Simulation summary

r2SCAN predicts that S8 Zr5 (space group R3̄m) has a shear modulus of elasticity of 48 GPa and an E-modulus of 120 GPa.
r²SCAN+rVV10 gives Cd1 I6 Sn2 (space group R3̄) a shear modulus of elasticity of 8 GPa and an E-modulus of 20 GPa.
r2SCAN predicts that chalcopyrite AgGaTe₂ has a shear modulus of elasticity of 18 GPa and an E-modulus of 47 GPa.
r2SCAN gives O2 Si1 (space group Fdd2) a shear modulus of elasticity of 66 GPa and an E-modulus of 166 GPa. Experimentally, O2 Si1 (P3221) has a Young's modulus of 95.6 GPa (single crystal, Hill average of measured single-crystal constants). Experimentally, O2 Si1 (amorphous, vitreous) has a shear modulus of 31 GPa (298 K).
r2SCAN predicts that Co3 Fe8 Ni1 (space group P4/mmm) has a shear modulus of elasticity of 109 GPa and an E-modulus of 276 GPa.
r2SCAN gives Ca1 F1 Ga1 N1 Na1 (space group P4/nmm) a shear modulus of elasticity of 47 GPa and an E-modulus of 115 GPa.
r²SCAN+rVV10 gives O6 Pb1 Sr1 Ti2 (space group I4mm) a shear modulus of elasticity of 76 GPa and an E-modulus of 192 GPa.
r²SCAN+rVV10 gives Ni1 O3 Sn1 (space group R3̄) a shear modulus of elasticity of 83 GPa and an E-modulus of 218 GPa.
r²SCAN+rVV10 gives Au4 Se4 Si1 (space group I4̄2m) a shear modulus of elasticity of 17 GPa and an E-modulus of 44 GPa.
r²SCAN+U predicts that Cu1 Na1 O2 (space group P2₁/c) has a shear modulus of elasticity of 45 GPa and an E-modulus of 112 GPa.
r2SCAN gives BaB4O7 (space group P21212) a shear modulus of elasticity of 128 GPa and an E-modulus of 306 GPa.
r2SCAN predicts that ordered Ta₀.₅Nb₀.₅B₂ (space group P6/mmm) has a shear modulus of elasticity of 208 GPa and an E-modulus of 509 GPa.
r2SCAN gives Bi1 Sb1 Sc2 (space group R3̄m) a shear modulus of elasticity of 38 GPa and an E-modulus of 96 GPa.
r²SCAN+rVV10 gives Se4 Te2 (space group P1̄) a shear modulus of elasticity of 11 GPa and an E-modulus of 26 GPa.
r2SCAN gives ScTi4ZnB4N (space group Pmmm) a shear modulus of elasticity of 167 GPa and an E-modulus of 390 GPa.
r²SCAN+U gives Mg1 Ni3 O4 (space group I4/mmm) a shear modulus of elasticity of 115 GPa and an E-modulus of 291 GPa.